Simulation summary

Q: What does DFT-PBE give for copper(I) gallium oxide (CuGaO2) (R3m)?
A: The formation energy per atom is -1.06 eV/atom.

Task: estimate the DFT-PBE result for Cd2TeS (P-4m2).
Answer: formation energy per atom -0.51 eV/atom

Measurements on unstrained CuInTe2 (I-42d) find a volume of 29.33 Å³/atom (diffraction).
Task: estimate the DFT-PBEsol result for copper indium ditelluride (CuInTe2) (I-42d) ((100) biaxial strain, ε = -0.75%).
Answer: volume per atom 29.4 Å³/atom

Task: estimate the DFT (LDA) result for Ga2AsBr (R3m) (biaxially strained by +1% in the (0001) plane, cell otherwise fixed).
Answer: strain energy 1.547 meV/atom and ⟨σ∥⟩ (tension positive) 0.921 GPa

Task: estimate the DFT-PBEsol result for Co2GeSi (P21) (+3% biaxial strain in the (001) plane, other dimensions held).
Answer: strain energy 27.19 meV/atom and ⟨σ∥⟩ (tension positive) 11.88 GPa

Q: What does MACE-MPA-0 (machine-learned potential) give for Pb6SSe4Te (P-6m2)?
A: The formation energy per atom is -0.43 eV/atom.

Q: What does MACE-MPA-0 (machine-learned potential) give for Ta2RuFe (P4/mmm)?
A: The lowest ω_opt(Γ) (< 0 if imaginary) is 87.32 cm-1.

Task: estimate the DFT-HSE06 result for stannite-type CuZn2InSe4 (P = 0.5 GPa).
Answer: calculated electronic band gap 1.32 eV

Task: estimate the DFT-PBE result for Hf4Mo2CN5 (P-3m1).
Answer: DOS near EF (about ±0.4 eV) 0.396 states/eV per atom

Q: What does MACE-MPA-0 (machine-learned potential) give for Ba4PdO6 (R-3c)?
A: The volume per atom is 18.1 Å³/atom.

Q: What does PET-OMat-S (machine-learned potential) give for ZrSnS4 (Cmmm)?
A: The lowest ω_opt(Γ) (< 0 if imaginary) is -39.23 cm-1.

Task: estimate the vdW-DF-cx result for RuIr2NbO8 (Cmm2) (ε = +1.6% along [001], all other strain components zero).
Answer: calculated electronic band gap 0.00 eV

Q: What does PBE0+D3(BJ) give for MgHfTiO5 (Amm2)?
A: The calculated electronic band gap is 5.58 eV.

Q: What does PBE+D3(BJ) give for InAlSe2 (Cm)?
A: The lattice parameter a is 11.37 angstrom, the lattice parameter b is 3.941 angstrom, the length of lattice vector c is 13.63 angstrom, the crystal density is 5.215 g cm⁻³, the avg. NN distance rNN is 2.567 angstrom and the conventional-cell β is 110.3 deg.

Task: estimate the DFT (LDA) result for a sheet of WO2.
Answer: calculated direct band gap 1.944 eV

Task: estimate the DFT-PBE result for Cu2InAlS4 (I-4) ((001) biaxial strain, ε = +2%).
Answer: calculated electronic band gap 0.63 eV

Experimentally, CsPbCl3 (Pm-3m) has a bulk modulus of 20.5 GPa (cubic perovskite, 323 K, adiabatic, from single-crystal constants, pulse ultrasonic elastic constants).
Q: What does PET-OMAD-S (machine-learned potential) give for cubic CsPbCl3 (Pm-3m)?
A: The bulk modulus B is 25 GPa.

Q: What does DFT-PBEsol give for 2H-barium cobaltate (P63/mmc) ((0001) biaxial strain, ε = -1%)?
A: The calculated electronic band gap is 0.00 eV.

Task: estimate the PBE+SOC result for BaNi2As2 (C2/m) (-1.6% biaxial strain in the (001) plane).
Answer: DOS near EF (about ±0.2 eV) 0.690 states/eV per atom

Q: What does DFT-PBEsol give for TaNbN2 (P-3m1) (remark: doubtful: it includes the strain energy of another functional's geometry)?
A: The formation energy per atom is -1.31 eV/atom.

Q: What does DFT-PBEsol give for MnZnSe2 (C2/m) (+1% biaxial strain in the (001) plane)?
A: The volume per atom is 18.8 Å³/atom.

Task: estimate the DFT-PBE result for Cr2Fe2C (P4/mmm) (under uniaxial strain of +2% in the [001] direction) (remark: doubtful).
Answer: volume per atom 10.5 Å³/atom

Q: What does DFT-PBEsol give for Ru2IrNi (P2/m) (P = 5 GPa)?
A: The lattice parameter a is 4.494 angstrom, the lattice parameter b is 2.641 angstrom, the length of lattice vector c is 4.541 angstrom, the crystal density is 14.77 g cm⁻³ and the avg. NN distance rNN is 2.606 angstrom.

Task: estimate the PW91 result for CoCrGe2 (P21) (-3% uniaxial strain along [001]).
Answer: DOS near EF (about ±0.2 eV) 0.729 states/eV per atom, spin polarization near EF -13.54 % and highest spin moment of any atom 0.831 Bohr magnetons

Q: What does revTPSS give for Sr2BiNbO6 (P4/mmm)?
A: The calculated electronic band gap is 0.00 eV.

In experiments on Si (Fd-3m), the density is 2329 kg/m³ (293 K).
Task: estimate the DFT-r2SCAN result for elemental silicon-II.
Answer: crystal density 3.063 g cm⁻³, avg. NN distance rNN 2.495 angstrom, lattice parameter a 4.814 angstrom, length of lattice vector c 2.628 angstrom and ⟨d⟩ from the Si site to its 6 NNs 2.539 angstrom

Task: estimate the rSCAN result for Ba2ZrPbO6 (P4/mmm) (remark: doubtful: it includes the strain energy of another functional's geometry).
Answer: formation energy per atom -2.80 eV/atom

Task: estimate the DFT-PBE result for Mg4CuO5 (I4/mmm).
Answer: formation energy per atom -2.30 eV/atom

Task: estimate the DFT-PBE result for cubic sodium tetraselenoantimonate (biaxially strained by +2.4% in the (001) plane, cell otherwise fixed) (remark: doubtful).
Answer: relative permittivity εr (electronic contribution, averaged over directions) 5.738 and direction-averaged n(0) 2.395

Q: What does AM05 give for PbAl2SnO6 (I-42m)?
A: The calculated electronic band gap is 0.40 eV.

Task: estimate the DFT-PBEsol result for In3AlAs3P (R3m).
Answer: volume per atom 26.1 Å³/atom

Q: What does GFN1-xTB (tight binding) give for Co3PtSi4 (R3) (+2.25% shear, axes [11-20] and [0001])?
A: The strain energy is 1.188 meV/atom and the shear stress τ is 1.318 GPa.